DFT results

GaAlS3 (R-3)
functional: MACE-MPA-0 (machine-learned potential)
shear modulus (Hill average): 22.69 GPa
Young's modulus (Hill average): 62.72 GPa
elastic constant C11: 148.0 GPa
elastic constant C12: 79.77 GPa
elastic constant C13: 48.41 GPa
elastic constant C33: 150.7 GPa

Ba3Ti2SnO9 (Cm)
functional: MACE-MPA-0 (machine-learned potential)
shear modulus (Hill average): 49.27 GPa
Young's modulus (Hill average): 128.3 GPa
Poisson's ratio (Hill average): 0.302
longitudinal speed of sound in a polycrystal: 5.268 km/s
transverse speed of sound in a polycrystal: 2.804 km/s
elastic Debye temperature: 390.7 K

ordered PtTiGe0.5Si1.5 (#6)
functional: PET-OMat-S (machine-learned potential)
shear modulus (Hill average): 47.75 GPa
Young's modulus (Hill average): 127.5 GPa

zinc-blende gallium(III) nitride
functional: PBE
shear modulus (Hill average): 100.5 GPa
Young's modulus (Hill average): 251.8 GPa
elastic constant C11: 249.9 GPa
elastic constant C12: 129.8 GPa
elastic constant C44: 141.8 GPa
experimental value: C11 = 285 GPa (4.7 K, picosecond acoustics); GaN (F-43m): Young's modulus = 293 GPa (film, Berkovich nanoindentation), C12 = 149 GPa (film, 515 nm, 295 K, surface Brillouin scattering), C44 = 157.7 GPa (film, 515 nm, 295 K, surface Brillouin scattering); GaN (wurtzite, P63mc): shear modulus = 121 GPa (single crystal, indentation)

Co2Ni2AlSi7 (#42)
functional: PET-OMat-S (machine-learned potential)
shear modulus (Hill average): 53.16 GPa
Young's modulus (Hill average): 141.8 GPa

GaBAs2 (#115), on the lattice of AlBAs2
functional: PBE
shear modulus (Hill average): 64.04 GPa
Young's modulus (Hill average): 153.8 GPa
elastic constant C11: 178.3 GPa
elastic constant C12: 23.22 GPa
elastic constant C13: 50.21 GPa

Ga2AlSb3 (#119)
functional: PBE
shear modulus (Hill average): 29.05 GPa
Young's modulus (Hill average): 72.03 GPa
elastic constant C11: 89.80 GPa
elastic constant C12: 16.43 GPa
elastic constant C13: 32.34 GPa

NbCoAl2 (#123)
functional: PET-OMat-S (machine-learned potential)
shear modulus (Hill average): 72.80 GPa
Young's modulus (Hill average): 189.0 GPa
elastic constant C11: 217.7 GPa
elastic constant C12: 123.0 GPa
elastic constant C13: 118.9 GPa
elastic constant C33: 248.1 GPa

ordered Si1.5Ge0.5C (#25)
functional: PET-OMat-S (machine-learned potential)
shear modulus (Hill average): 89.25 GPa
Young's modulus (Hill average): 219.6 GPa

ordered Ca3Sn0.5Ge0.5O (#123)
functional: LDA
remark: doubtful
shear modulus (Hill average): 50.64 GPa
Young's modulus (Hill average): 120.6 GPa
elastic constant C11: 135.2 GPa
elastic constant C12: 24.19 GPa
elastic constant C13: 34.42 GPa
elastic constant C33: 127.6 GPa

MnGeS2 (Pmmm)
functional: PET-OMat-S (machine-learned potential)
shear modulus (Hill average): 40.00 GPa
Young's modulus (Hill average): 99.33 GPa
highest zone-centre vibration of the computed cell: 244.4 cm⁻¹
Poisson's ratio (Hill average): 0.241
longitudinal speed of sound in a polycrystal: 5.232 km/s
transverse speed of sound in a polycrystal: 3.054 km/s

α-zinc thioaluminate
functional: revPBE+D3(BJ)
shear modulus (Hill average): 44.19 GPa
Young's modulus (Hill average): 114.8 GPa
elastic constant C11: 126.0 GPa
elastic constant C12: 79.58 GPa
elastic constant C44: 67.89 GPa

molybdenum diphosphide (#12)
functional: SevenNet-0 (machine-learned potential)
shear modulus (Hill average): 44.91 GPa
Young's modulus (Hill average): 124.1 GPa

TlAlPAs (#31)
functional: PBEsol
remark: doubtful
shear modulus (Hill average): 28.89 GPa
Young's modulus (Hill average): 75.17 GPa
Poisson's ratio (Hill average): 0.301
longitudinal speed of sound in a polycrystal: 4.229 km/s
transverse speed of sound in a polycrystal: 2.258 km/s
elastic Debye temperature: 257.8 K

V2Mo2Ge3Si5 (Amm2)
functional: MACE-MPA-0 (machine-learned potential)
shear modulus (Hill average): 136.5 GPa
Young's modulus (Hill average): 331.2 GPa
Poisson's ratio (Hill average): 0.213
longitudinal speed of sound in a polycrystal: 7.563 km/s
transverse speed of sound in a polycrystal: 4.564 km/s
elastic Debye temperature: 626.8 K

Ag2Nb8O21 (C2/m)
functional: SevenNet-l3i5 (machine-learned potential)
shear modulus (Hill average): 54.77 GPa
Young's modulus (Hill average): 150.3 GPa
Poisson's ratio (Hill average): 0.372
longitudinal speed of sound in a polycrystal: 6.784 km/s
transverse speed of sound in a polycrystal: 3.066 km/s
elastic Debye temperature: 450.8 K

SnMgS2 (#107)
functional: MACE-MPA-0+D3(BJ) (machine-learned potential)
shear modulus (Hill average): 21.30 GPa
Young's modulus (Hill average): 57.09 GPa
Poisson's ratio (Hill average): 0.340

Sr2AuCrO4 (#123)
functional: PET-OMat-S (machine-learned potential)
remark: not the ground state
shear modulus (Hill average): 46.16 GPa
Young's modulus (Hill average): 119.7 GPa
elastic constant C11: 246.1 GPa
elastic constant C12: 109.7 GPa
elastic constant C13: 30.06 GPa
elastic constant C33: 129.5 GPa

WV3Si2Ge2 (#6)
functional: SevenNet-0 (machine-learned potential)
remark: doubtful: it relaxed to a cell whose proportions differ from the given one's by over 8%
shear modulus (Hill average): 41.41 GPa
Young's modulus (Hill average): 114.3 GPa
Poisson's ratio (Hill average): 0.380
longitudinal speed of sound in a polycrystal: 5.295 km/s
transverse speed of sound in a polycrystal: 2.330 km/s
elastic Debye temperature: 320.1 K

Ca3AsN (Pm-3m)
functional: SevenNet-l3i5 (machine-learned potential)
shear modulus (Hill average): 39.64 GPa
Young's modulus (Hill average): 95.13 GPa
elastic constant C11: 111.8 GPa
elastic constant C12: 23.36 GPa
elastic constant C44: 36.85 GPa

WNi2Al (#225)
functional: EAM (force field)
shear modulus (Hill average): 48.48 GPa
Young's modulus (Hill average): 131.4 GPa
elastic constant C11: 183.0 GPa
elastic constant C12: 135.6 GPa
elastic constant C44: 78.02 GPa
Poisson's ratio (Hill average): 0.355

CuIn2PS2 (#119)
functional: PBEsol
remark: doubtful
shear modulus (Hill average): 27.13 GPa
Young's modulus (Hill average): 72.25 GPa
elastic constant C11: 121.0 GPa
elastic constant C12: 36.92 GPa
elastic constant C13: 59.63 GPa
elastic constant C33: 90.22 GPa

pyrite-type TiO2 (Pa-3)
functional: PBEsol
shear modulus (Hill average): 107.4 GPa
Young's modulus (Hill average): 283.4 GPa
elastic constant C11: 432.3 GPa
elastic constant C12: 176.4 GPa
elastic constant C44: 95.53 GPa
experimental value: TiO2 (phase not stated): shear modulus = 110 GPa (typical, dense ceramic); TiO2 (rutile, P42/mnm): Young's modulus = 282 GPa (polycrystal, 298 K)

MgCd3Zn2O6 (#156)
functional: PBE
shear modulus (Hill average): 25.81 GPa
Young's modulus (Hill average): 71.43 GPa
elastic constant C11: 133.8 GPa
elastic constant C12: 79.03 GPa
elastic constant C13: 83.38 GPa

silver indium diselenide (#156)
functional: PET-OMat-S (machine-learned potential)
shear modulus (Hill average): 11.73 GPa
Young's modulus (Hill average): 32.15 GPa
elastic constant C11: 60.72 GPa
elastic constant C12: 41.45 GPa
elastic constant C13: 26.40 GPa
elastic constant C33: 64.36 GPa

ordered Ga0.75Al0.25Sb0.5As0.5 (#8)
functional: SevenNet-0 (machine-learned potential)
shear modulus (Hill average): 19.02 GPa
Young's modulus (Hill average): 50.23 GPa
Poisson's ratio (Hill average): 0.321
Vickers hardness (empirical estimate): 2.872 GPa
longitudinal speed of sound in a polycrystal: 3.831 km/s
transverse speed of sound in a polycrystal: 1.968 km/s

Mg2LaTaO6 (#12)
functional: SevenNet-l3i5+D3(BJ) (machine-learned potential)
shear modulus (Hill average): 40.17 GPa
Young's modulus (Hill average): 108.8 GPa
Poisson's ratio (Hill average): 0.355
longitudinal speed of sound in a polycrystal: 5.572 km/s
transverse speed of sound in a polycrystal: 2.644 km/s
elastic Debye temperature: 372.6 K

Mg6S4SeTe (#156)
functional: SevenNet-0 (machine-learned potential)
shear modulus (Hill average): 16.14 GPa
Young's modulus (Hill average): 43.31 GPa
elastic constant C11: 69.24 GPa
elastic constant C12: 37.37 GPa
elastic constant C13: 30.77 GPa
elastic constant C33: 74.34 GPa

Sn3SSeTe (P3m1)
functional: SevenNet-l3i5 (machine-learned potential)
shear modulus (Hill average): 13.51 GPa
Young's modulus (Hill average): 35.79 GPa
elastic constant C11: 66.66 GPa
elastic constant C12: 25.84 GPa
elastic constant C13: 25.98 GPa
elastic constant C33: 34.88 GPa

Fe2PtPd3Ni6 (Pmm2)
functional: MACE-MPA-0 (machine-learned potential)
shear modulus (Hill average): 79.05 GPa
Young's modulus (Hill average): 208.4 GPa
Poisson's ratio (Hill average): 0.318
longitudinal speed of sound in a polycrystal: 5.281 km/s
transverse speed of sound in a polycrystal: 2.729 km/s
elastic Debye temperature: 389.3 K

CsCl-type nickel monoaluminide
functional: MACE-MPA-0 (machine-learned potential)
shear modulus (Hill average): 70.02 GPa
Young's modulus (Hill average): 184.8 GPa
elastic constant C11: 213.7 GPa
elastic constant C12: 149.6 GPa
elastic constant C44: 117.2 GPa
Poisson's ratio (Hill average): 0.320
experimental value: shear modulus = 70 GPa (single crystal, aggregate average of measured single-crystal constants), Young's modulus = 193 GPa (polycrystal, 295 K), C11 = 204.6 GPa (single crystal), C12 = 137 GPa, C44 = 112.1 GPa (single crystal), Poisson's ratio = 0.31 (single crystal, aggregate average of measured single-crystal constants)

ordered AlAs0.5Sb0.5 (#156)
functional: PET-OMat-S+D3(BJ) (machine-learned potential)
shear modulus (Hill average): 31.48 GPa
Young's modulus (Hill average): 80.74 GPa
elastic constant C11: 106.4 GPa
elastic constant C12: 44.12 GPa
elastic constant C13: 32.06 GPa
elastic constant C33: 128.0 GPa